Simulation summary

| formula | space group | case | method | remark | result | observed |
|---|---|---|---|---|---|---|
| Se2S | C2 | -2% biaxial strain in the (001) plane | PBE+D3(BJ) | doubtful | mean high-frequency relative permittivity 15.22; mean long-wavelength refractive index 3.902 | - |
| luzonite Ga0.75Al0.25As | - | - | r2SCAN | doubtful | mean high-frequency relative permittivity 10.63 | - |
| Cu3TeS3Cl | R3m, rhombohedral | (10-10) plane strained biaxially by -1.6% | PBE | doubtful | mean high-frequency relative permittivity 10.32; mean long-wavelength refractive index 3.212 | - |
| Ga2AlPAs2 | I-4m2, tetragonal | - | PBEsol | doubtful | mean high-frequency relative permittivity 11.38; mean long-wavelength refractive index 3.373 | - |
| rock-salt cesium chloride | - | under uniaxial strain of +1% in the [111] direction, other dimensions fixed | PBEsol | - | mean high-frequency relative permittivity 2.486; mean long-wavelength refractive index 1.577; linear birefringence (e-ray index minus o-ray index) 0.003 | unstrained CsCl (B1, Fm-3m): refractive index = 1.534 (at 589 nm, high-temperature form); unstrained CsCl (Pm-3m): electronic permittivity = 2.62 (square of refractive index) |
| ordered W0.5Mo0.5S2 | P-6m2, hexagonal | (0001) biaxial strain, ε∥ = +2.4%, ε⊥ = 0 | PBE+D3(BJ) | doubtful | mean high-frequency relative permittivity 12.38; mean long-wavelength refractive index 3.519 | - |
| trigonal Se | P3221 | +3% uniaxial strain along [11-20], other dimensions held | PBE+D3(BJ) | doubtful | mean high-frequency relative permittivity 19.01; mean long-wavelength refractive index 4.360 | unstrained Se (P3121): electronic permittivity = 6.6 (in the basal plane, crystalline, infrared); unstrained Se (trigonal, P3121): refractive index = 2.78 (at 10000 nm, in the basal plane, 300 K, constant from 9 to 23 um) |
| zinc-blende cadmium sulfide | - | (111) plane strained biaxially by +3% | RPBE+D3 | doubtful | mean high-frequency relative permittivity 6.074; mean long-wavelength refractive index 2.465 | unstrained CdS (hawleyite, F-43m): refractive index = 2.5 (at 589 nm); unstrained CdS (zincblende, F-43m): electronic permittivity = 5.27 |
| oldhamite (calcium sulfide) | - | - | PBE | - | mean high-frequency relative permittivity 5.024; mean long-wavelength refractive index 2.241; linear birefringence (e-ray index minus o-ray index) 0.000 | - |
| spinel Y2CdS4 | - | (001) plane strained biaxially by +3% | PBEsol | doubtful | mean high-frequency relative permittivity 6.466; mean long-wavelength refractive index 2.543 | - |
| ZnTe (zinc telluride) | - | - | PBE | doubtful | mean high-frequency relative permittivity 9.014 | electronic permittivity = 7.28 |
| CsTlTiBr6 | P3m1, trigonal | - | PBEsol | - | mean high-frequency relative permittivity 4.863; mean long-wavelength refractive index 2.205 | - |
| MgScGaSnN4 | Pm, monoclinic | (100) plane strained biaxially by +1.2% | r2SCAN | - | mean high-frequency relative permittivity 5.820 | - |
| wurtzite ZnO | P63mc | - | PBE | doubtful | mean high-frequency relative permittivity 5.636 | electronic permittivity = 3.75 (wurtzite) |
| TiSiC2 | P3m1 | - | PBE | doubtful | mean high-frequency relative permittivity 14.61; mean long-wavelength refractive index 3.822 | - |
| CaO (calcium oxide) | - | - | LDA | - | mean high-frequency relative permittivity 3.879; mean long-wavelength refractive index 1.970; linear birefringence (e-ray index minus o-ray index) 0.000 | electronic permittivity = 3.27, refractive index = 1.83 (at 589.3 nm, 293 K) |
| YAlN2 | P-6m2 | - | LDA | doubtful | mean high-frequency relative permittivity 7.038 | - |
| AlBP2 | P-4m2, tetragonal | - | PBE | doubtful | mean high-frequency relative permittivity 9.863 | - |
| SnS (tin monosulfide) | Pnma, orthorhombic | (010) plane strained biaxially by -1.6% | PBEsol | doubtful | mean high-frequency relative permittivity 20.48; mean long-wavelength refractive index 4.526 | SnS (Pnma): refractive index = 3.6 (single crystal, doped, infrared reflectivity); unstrained SnS (Pnma): electronic permittivity = 14 (single crystal, along c, 300 K, oscillator fit to polarised far-infrared reflectivity) |
| NaCl (sodium chloride) | - | lattice parameters set to NaBr values | PBE+D3(BJ) | - | mean high-frequency relative permittivity 2.398; mean long-wavelength refractive index 1.548; linear birefringence (e-ray index minus o-ray index) 0.000 | unstrained NaCl (halite, cubic, Fm-3m): refractive index = 1.544 (at 589 nm); unstrained NaCl (phase not stated): electronic permittivity = 2.34 (4 K) |
| AlBNP | P-6m2 | -0.8% biaxial strain in the (0001) plane | PBE+D3(BJ) | doubtful | mean high-frequency relative permittivity 11.35 | - |
| ordered In0.5Al0.5N | P3m1, trigonal | under uniaxial strain of +1.5% in the [0001] direction, other dimensions fixed | PBEsol | doubtful | mean high-frequency relative permittivity 6.682 | - |
| CdHg2Te3 | C2, monoclinic | +3% uniaxial strain parallel to [100] | PBE | doubtful | mean high-frequency relative permittivity 12.10; mean long-wavelength refractive index 3.479 | - |
| wurtzite GaP | P63mc | -2.4% uniaxial strain along [0001], other dimensions held | PBEsol | doubtful | mean high-frequency relative permittivity 10.26 | unstrained GaP (F-43m): electronic permittivity = 9.075 (single crystal) |
| Ce2TiO6 | P-3m1, trigonal | - | PBEsol | doubtful | mean high-frequency relative permittivity 8.778; mean long-wavelength refractive index 2.963 | - |
| BAlAs2 | P-4m2 | - | PBE | doubtful | mean high-frequency relative permittivity 11.50 | - |
| GeSiO4 | Cmmm | - | PBE+D3 | - | mean high-frequency relative permittivity 3.860 | - |
| C5Si | P3m1, trigonal | (0001) plane strained biaxially by +1.5% | PBE+D3(BJ) | - | mean high-frequency relative permittivity 6.821; mean long-wavelength refractive index 2.612; linear birefringence (e-ray index minus o-ray index) -0.054 | - |
| zinc-blende boron phosphide | - | (001) plane strained biaxially by +2.25% | LDA | - | mean high-frequency relative permittivity 9.230 | unstrained BP (zincblende, F-43m): electronic permittivity = 8.6 |
| SrZnNF | P4/nmm, tetragonal | - | PBE | - | mean high-frequency relative permittivity 5.452; mean long-wavelength refractive index 2.335 | - |
| ordered CdS0.5Se0.5 | P3m1, trigonal | (0001) plane strained biaxially by -1.2% | PBE | doubtful | mean high-frequency relative permittivity 7.101; mean long-wavelength refractive index 2.665 | CdS0.5Se0.5 (alloy, P63mc): refractive index = 2.35 (film, transmission) |
| ordered PbS0.5Se0.5 | P3m1, trigonal | - | PBEsol | doubtful | mean high-frequency relative permittivity 10.83; mean long-wavelength refractive index 3.291 | - |